Computed values

When GaTiSbO6 (P21/c) is calculated with r²SCAN+rVV10, the volume is 10.4 Å³/atom.
When Ba2Sr2BeO5 (Pmc21) is calculated with DFT-r2SCAN, the volume is 17.1 Å³/atom.
We ran r²SCAN+rVV10 on NiTiTe4 (P21/m) and found that its volume is 25.6 Å³/atom.
We ran DFT-r2SCAN on aluminum monofluoride (P321) and found that its volume is 12.8 Å³/atom.
We ran DFT-r2SCAN on Pb2RhOsO6 (C2/m) and found that its volume is 12.5 Å³/atom.
We ran DFT-r2SCAN on Y4B (P2/m) and found that its volume is 27.8 Å³/atom.
In experiments on CoO2 (Cm), the volume is 10.12 Å³/atom (diffraction). We ran r²SCAN+U+rVV10 on CdI2-type cobalt dioxide and found that its volume is 9.8 Å³/atom.
Experimentally, CaMgSi (Pnma) has a volume of 22.68 Å³/atom (100 K, diffraction). We ran DFT-r2SCAN on calcium magnesium silicide (F-43m) and found that its volume is 25.5 Å³/atom.
We ran r²SCAN+rVV10 on CrMnAsF (Pmmn) and found that its volume is 16.1 Å³/atom.
We ran r²SCAN+rVV10 on Sn2WO4 (P21/c) and found that its volume is 15.4 Å³/atom.
When CuPt2ScO6 (Pm) is calculated with DFT-r2SCAN, the volume is 11.2 Å³/atom.
When Pt3AlO2 (R-3m) is calculated with DFT-r2SCAN, the volume is 12.0 Å³/atom.